First-principles data

| crystal | symmetry | system | theory | remark | result | experiment |
|---|---|---|---|---|---|---|
| GaAl2As3 | C2221 | on the lattice of GaAl2P3 | evGW0@r2SCAN | - | computed minimum direct band gap 1.711 eV | - |
| Au3TaS4 | P-43m | - | evGW0@PBEsol | - | computed minimum direct band gap 1.728 eV | - |
| SrNiBr6 | R-3m, #166 | - | HSE06 | doubtful: it relaxed to a cell whose proportions differ from the given one's by over 8% | computed minimum direct band gap 1.029 eV; isotropic shear modulus μ (Hill approximation) 2.85 GPa; VRH-averaged elastic modulus E 7.28 GPa; elastic tensor component C11 3.31 GPa; elastic tensor component C12 1.66 GPa; elastic tensor component C13 4.33 GPa | - |
| IrSbP | P2_1/c, #14 | -1.5% equibiaxial strain in (001) | HSE06 | - | computed minimum direct band gap 1.514 eV | - |
| BaGeS2 | Pm | - | HSE06 | - | computed minimum direct band gap 1.622 eV | - |
| Ga2Te5 | I4/m, #87 | uniaxial strain ε = +1.5% along [100] | HSE06 | - | computed minimum direct band gap 1.739 eV; strain energy per atom 0.768 meV/atom; σ_uniaxial (tensile > 0) 0.492 GPa | Ga2Te5 (I4/m): smallest direct gap = 1.36 eV (film, optical absorption corrected for scattering) |
| Ag2CdSiSe4 | I-42m, #121 | uniaxial strain ε = -1% along [001] | r²SCAN | - | computed minimum direct band gap 0.849 eV | - |
| MgV2O6 | C2/m, #12 | -0.8% equibiaxial strain in (010) | rev-vdW-DF2 | - | computed minimum direct band gap 2.791 eV | - |